First-principles data

WC gives BaPbF6 (R-3m) a C33 of 128.4 GPa, a C44 of 15.96 GPa, a Poisson's ratio ν_H in the Hill approximation of 0.330, a speed of sound (longitudinal, polycrystalline) of 3.726 km/s, a transverse elastic wave velocity in the polycrystal of 1.876 km/s and a Debye temperature Θ_D from the average sound velocity of 249.5 K. DFT (PBE) predicts that Ba2TiSnO6 (P4/mmm) has a C33 of 264.6 GPa and a C44 of 102.8 GPa. DFT-LDA gives Rb2PdC2 (rubidium palladium carbide) (P-3m1, #164) a C33 of 281.1 GPa, a C44 of 5.26 GPa and a Poisson's ratio ν_H in the Hill approximation of 0.324. PBEsol+D3(BJ)-ATM gives NaMgSb (sodium magnesium antimonide) (P4/nmm, #129) a C33 of 60.83 GPa, a C44 of 13.19 GPa, a Poisson's ratio ν_H in the Hill approximation of 0.266, a speed of sound (longitudinal, polycrystalline) of 3.926 km/s, a transverse elastic wave velocity in the polycrystal of 2.216 km/s and a Debye temperature Θ_D from the average sound velocity of 249.1 K. DFT (PBE) gives LiInS2 (lithium indium sulfide) (P3m1, #156) a C33 of 45.33 GPa, a C44 of 10.35 GPa, a Poisson's ratio ν_H in the Hill approximation of 0.306, a speed of sound (longitudinal, polycrystalline) of 3.969 km/s, a transverse elastic wave velocity in the polycrystal of 2.098 km/s and a Debye temperature Θ_D from the average sound velocity of 243.2 K. Experimentally, GeTe (R3m) has a Poisson's ratio of 0.27 (resonant ultrasound spectroscopy at room temperature), a longitudinal speed of sound of 3437 m/s, a transverse speed of sound of 1.8 km/s (polycrystal, resonant ultrasound spectroscopy) and a Debye temperature of 215.3 K (rhombohedral, ceramic, 300 K, from elastic constants, derived from ultrasonic sound velocities). DFT (PBE) predicts that rhombohedral GeTe has a C33 of 35.35 GPa, a C44 of 25.14 GPa, a Poisson's ratio ν_H in the Hill approximation of 0.204, a speed of sound (longitudinal, polycrystalline) of 3.281 km/s, a transverse elastic wave velocity in the polycrystal of 2.000 km/s and a Debye temperature Θ_D from the average sound velocity of 216.2 K. DFT (PBE) gives ilmenite KO3Sb a C33 of 75.65 GPa, a C44 of 20.43 GPa, a Poisson's ratio ν_H in the Hill approximation of 0.285, a speed of sound (longitudinal, polycrystalline) of 4.925 km/s, a transverse elastic wave velocity in the polycrystal of 2.699 km/s and a Debye temperature Θ_D from the average sound velocity of 354.7 K. DFT (PBEsol) predicts that Sr2HfTaO6 (strontium hafnium tantalum oxide) (P4/mmm, #123) has a C33 of 385.1 GPa and a C44 of 58.98 GPa. r2SCAN meta-GGA gives In2GaSb3 (indium gallium antimonide) (P3m1, #156) a C33 of 91.68 GPa, a C44 of 22.36 GPa, a Poisson's ratio ν_H in the Hill approximation of 0.269, a theoretical Vickers hardness (H_v, empirical model) of 3.782 GPa, a speed of sound (longitudinal, polycrystalline) of 3.779 km/s and a transverse elastic wave velocity in the polycrystal of 2.124 km/s. DFT (PBEsol) gives YSc2InN4 (yttrium scandium indium nitride) (I4/mmm, #139) a C33 of 339.8 GPa, a C44 of 126.2 GPa, a Poisson's ratio ν_H in the Hill approximation of 0.235, a speed of sound (longitudinal, polycrystalline) of 7.752 km/s, a transverse elastic wave velocity in the polycrystal of 4.562 km/s and a Debye temperature Θ_D from the average sound velocity of 650.7 K. PBE+D3(BJ) gives InSScSi (P3m1, #156) a C33 of 126.9 GPa, a C44 of 17.57 GPa, a Poisson's ratio ν_H in the Hill approximation of 0.316, a speed of sound (longitudinal, polycrystalline) of 4.685 km/s, a transverse elastic wave velocity in the polycrystal of 2.430 km/s and a Debye temperature Θ_D from the average sound velocity of 281.0 K. DFT (PBE) predicts that PbSi2 (P3m1) (on the lattice of SnSi2) has a C33 of 128.4 GPa and a C44 of 30.17 GPa. In experiments on CdSe (P63mc), the C33 is 84.5 GPa (at room temperature, on a single crystal), the C44 is 13.15 GPa (wurtzite, single crystal, 298 K, adiabatic), the Poisson's ratio is 0.37, the longitudinal speed of sound is 3.86 km/s (300 K), the transverse speed of sound is 1.54 km/s (300 K) and the Debye temperature is 180 K. r2SCAN meta-GGA predicts that wurtzite CdSe (P63mc) has a C33 of 81.49 GPa, a C44 of 12.87 GPa, a Poisson's ratio ν_H in the Hill approximation of 0.368, a speed of sound (longitudinal, polycrystalline) of 3.598 km/s, a transverse elastic wave velocity in the polycrystal of 1.644 km/s and a Debye temperature Θ_D from the average sound velocity of 179.8 K. As measured, Se (P3121) has a C33 of 83.6 GPa (at room temperature, on a single crystal), a C44 of 18.3 GPa (at room temperature, on a single crystal) and a Poisson's ratio of 0.27. DFT (PBE) predicts that trigonal Se (P3121, #152) has a C33 of 71.27 GPa, a C44 of 12.09 GPa and a Poisson's ratio ν_H in the Hill approximation of 0.223. DFT (PBE) predicts that Rb3K3Ag2O2 (rubidium potassium silver oxide) (P-4m2, #115) has a C33 of 31.84 GPa and a C44 of 8.18 GPa. PBE+D3(BJ) gives HfTaS3Se (P3m1) a C33 of 53.74 GPa and a C44 of 17.03 GPa. r2SCAN meta-GGA predicts that ordered Ge0.75Sn0.25 (P-4m2, #115) has a C33 of 103.1 GPa, a C44 of 52.05 GPa, a Poisson's ratio ν_H in the Hill approximation of 0.218, a theoretical Vickers hardness (H_v, empirical model) of 6.335 GPa, a speed of sound (longitudinal, polycrystalline) of 4.633 km/s and a transverse elastic wave velocity in the polycrystal of 2.782 km/s. Experimentally, C (diamond, Fd-3m) has a Poisson's ratio of 0.07 (CVD), a Knoop hardness of 7000 kgf/mm² (natural), a longitudinal speed of sound of 18000 m/s and a transverse speed of sound of 12.8 km/s. DFT (PBEsol) predicts that C (R-3, #148) has a C33 of 926.3 GPa, a C44 of 478.9 GPa, a Poisson's ratio ν_H in the Hill approximation of 0.049, a theoretical Vickers hardness (H_v, empirical model) of 75.36 GPa, a speed of sound (longitudinal, polycrystalline) of 17.11 km/s and a transverse elastic wave velocity in the polycrystal of 11.79 km/s. rVV10 predicts that ordered GaTe0.5Se0.5 (R3m, #160) has a C33 of 36.02 GPa, a C44 of 10.16 GPa and a Poisson's ratio ν_H in the Hill approximation of 0.258. DFT-LDA gives NbO2SSr (P4/mmm, #123) a C33 of 243.2 GPa, a C44 of 28.59 GPa, a Poisson's ratio ν_H in the Hill approximation of 0.305, a speed of sound (longitudinal, polycrystalline) of 6.770 km/s, a transverse elastic wave velocity in the polycrystal of 3.587 km/s and a Debye temperature Θ_D from the average sound velocity of 477.6 K. DFT (PBE) gives HfTi2C3 (hafnium titanium carbide) (I4/mmm, #139) a C33 of 507.4 GPa, a C44 of 161.8 GPa, a direction-averaged ω_p of 2.995 eV, an ω_p (basal plane) of 2.860 eV, a c-axis unscreened plasma energy of 3.250 eV and a ρ × λ (directional average) of 30.39 10⁻¹⁶ Ω m². PBE+D4 predicts that ordered AlP0.5Sb0.5 (P-4m2, #115) has a C33 of 101.3 GPa, a C44 of 47.17 GPa, a Poisson's ratio ν_H in the Hill approximation of 0.265, a theoretical Vickers hardness (H_v, empirical model) of 5.690 GPa, a speed of sound (longitudinal, polycrystalline) of 5.787 km/s and a transverse elastic wave velocity in the polycrystal of 3.273 km/s. GFN1-xTB (tight binding) gives MoSSe (P63mc, #186) (remark: doubtful: it relaxed to a cell whose proportions differ from the given one's by over 8%) a C33 of 81.01 GPa and a C44 of 5.92 GPa. r2SCAN meta-GGA gives K3NaS2O8 (P-3m1) a C33 of 84.07 GPa, a C44 of 19.60 GPa, a Poisson's ratio ν_H in the Hill approximation of 0.245, a speed of sound (longitudinal, polycrystalline) of 5.049 km/s, a transverse elastic wave velocity in the polycrystal of 2.932 km/s and a Debye temperature Θ_D from the average sound velocity of 397.7 K.